## wurtzite AlP in P63mc, (11-20) surface, 5.8 Å film
WC results
E_vac − E_VBM: 5.79 eV

## C38-type manganese aluminum germanide(100) slab, 9.6 Å thick film
PBE results
density of electronic states g(E) within roughly 0.2 eV on either side of the Fermi level: 0.544 states/eV per atom
spin polarization P close to the Fermi level: -14.32 %
largest local magnetic moment (spin contribution): 2.607 μ_B

## PbFCl-type CaFBr in P4/nmm, neutral O interstitial, pure-element reservoirs, 24-atom supercell
r2SCAN results
remark: doubtful: it includes the strain energy of another functional's geometry
E_form: 0.83 eV

## rhombohedral SnSi4C5 in R3m, substitutional Ga impurity at the Si site (site 2 of 4), substitution level 1/12
PBE0 results
calculated largest energy gap near the Fermi level: 1.947 eV
calculated E_gap (HOMO-LUMO): 0.000 eV

## Ge2BiSbTe5 in Cm, (010) surface, 12.1 Å film
PBEsol results
calculated smallest direct gap: 0.519 eV

## cubic Al4AsP3 in P-43m
PBEsol results
electron effective mass m*: 0.30 m₀

## CdHgS2 in P3m1, (11-20) surface, 6.3 Å film
PBE+D3(BJ) results
surface energy per unit area: 0.48 J m⁻²

## monoclinic VW2Ge6 in C2/m
MACE-MPA-0 (machine-learned potential) results
Hill shear modulus: 121.6 GPa
Hill-averaged Young's modulus: 287.8 GPa
highest phonon frequency at q = 0 for the cell used in the calculation: 239.0 1/cm
ν_H: 0.183
polycrystalline P-wave velocity: 5.508 km/s
polycrystalline shear wave velocity: 3.430 km/s

## hexagonal SnSiGe2 in P6_3mc
PET-MAD-S 1.6 (machine-learned potential) results
mean atomic volume: 25.3 Å3/atom

## tetragonal TiBrCl in P4/nmm
PET-OMat-S+D3(BJ) (machine-learned potential) results
mean atomic volume: 21.7 Å3/atom

## ε-indium monoselenide, 2D sheet, 2 layers thick
optB88-vdW results
calculated smallest direct gap: 0.934 eV
experiment: InSe (P-6m2): optical gap 1.9 eV (film, 2 layers, 300 K, photoluminescence)

## TiNiSi2, (100)-oriented film, thickness ≈ 8 Å, indices referred to the ordered cell, Hf substituted for the outermost Ti
LDA results
E_vac − E_F: 4.15 eV

## Ti2Mo2TeSe7, sheet
HSE06 results
remark: doubtful: the gap is so narrow that the bands may be crossed or inverted
calculated electronic band gap: 0.14 eV

## SnGe in F-43m
LDA results
mean atomic volume: 27.6 Å3/atom

## trigonal Si2CGe in P3m1, substitutional P impurity at the Ge site, substitution level 1/9
PBEsol results
energy of substitution: -0.75 eV

## orthorhombic TaWS4 in Pmma, 2D sheet, 1-layer-thick film
PBE+D3(BJ) results
enthalpy of formation: -0.94 eV per atom